{"formula": "FeCo2Ni", "sg": "P3m1, No. 156", "xc": "MACE-MPA-0 (machine-learned potential)", "volume [Å³ per atom]": 11.3}
{"formula": "CoNiB2", "sg": "Pmn21", "xc": "DFT (PBE)", "volume [Å³ per atom]": 7.9}
{"formula": "zinc-blende SiGe", "sg": "F-43m", "xc": "DFT-LDA", "volume [Å³ per atom]": 20.6}
{"formula": "TiTaAl6", "sg": "Cmmm, No. 65", "xc": "r2SCAN meta-GGA", "volume [Å³ per atom]": 15.6}
{"formula": "Mg2CdZnO4", "sg": "P3m1, No. 156", "case": "P = 1.5 GPa", "xc": "PET-MAD-S 1.6 (machine-learned potential)", "volume [Å³ per atom]": 12.7}
{"formula": "Rb2CrF6", "sg": "Fm-3m, No. 225", "case": "(001) plane strained biaxially by +2%", "xc": "MACE-MPA-0 (machine-learned potential)", "volume [Å³ per atom]": 20.9, "measured": "unstrained Rb2CrF6 (Fm-3m): volume 17.20 Å³/atom (diffraction)"}
{"formula": "Zr2SnPtS8", "sg": "C2/m, No. 12", "case": "(100) plane strained biaxially by +1.2%", "xc": "PET-OMAD-S (machine-learned potential)", "volume [Å³ per atom]": 22.0}
{"formula": "face-centered cubic Ag", "xc": "PET-OMat-S (machine-learned potential)", "volume [Å³ per atom]": 17.9, "measured": "volume 16.87 Å³/atom (diffraction)"}